## AlY (Pm-3m)
r2SCAN meta-GGA results
density of states within about 0.2 eV of the Fermi energy: 0.332 states/eV per atom
average electron speed at the Fermi level: 6.033 10⁵ m/s

## tetragonal TiZnCd2 (P4/mmm, No. 123), at the lattice parameters of TiZnIn2
HSE03 results
remark: doubtful
bulk modulus K: 74 GPa

## orthorhombic TiTe5 (Cmmm, No. 65)
MACE-MPA-0 (machine-learned potential) results
V/N: 29.9 Å3/atom

## orthorhombic Y7Ni2TeSe (Imm2, No. 44), uniaxial strain ε = -1% along [001]
GGA-PBEsol results
strain energy: 0.498 meV atom⁻¹
stress along the uniaxial loading direction (positive for tension): -0.702 GPa

## MnTe5 (Cmmm)
DFT-LDA results
remark: not the ground state
density of states within about 0.2 eV of the Fermi energy: 0.513 states/eV per atom
DOS spin polarization near E_F: -21.50 %
largest local spin magnetic moment μ_spin: 3.509 Bohr magnetons
magnetocrystalline anisotropy energy density (positive for an easy axis): 0.371 MJ/m³
μ_orb of the most magnetic element: 0.088 Bohr magnetons

## HgZn7S6Se2 (P3m1)
PBEsol+D3(BJ) results
directionally averaged hole effective mass (harmonic mean): 0.553 m₀

## hexagonal TiCu2Al (P63/mmc, No. 194)
r2SCAN-L results
V/N: 14.0 Å3/atom
experiment: TiCu2Al (Fm-3m): volume = 13.66 Å³/atom (diffraction)

## hexagonal V3Al (P63/mmc, No. 194)
r2SCAN+rVV10 results
V/N: 13.8 Å3/atom

## cubic arsenic(II) sulfide (Fm-3m, No. 225)
r2SCAN+rVV10 results
remark: doubtful: it includes the strain energy of another functional's geometry
formation energy per atom: 0.21 eV atom⁻¹
experiment: AsS (realgar (β)): formation enthalpy = -33.6 kJ/mol, or -0.174 eV/atom (298 K)

## orthorhombic silver tetrathioarsenate (Pmn21, No. 31), under +2.25% shear between [100] and [010]
GGA-PBEsol results
computed band gap: 0.27 eV

## Pb2ZnO3 (P-3m1)
r2SCAN meta-GGA results
V/N: 14.7 Å3/atom

## cubic NaBa4Ta3O12 (Im-3m, No. 229)
MN12-SX results
computed direct band gap: 4.870 eV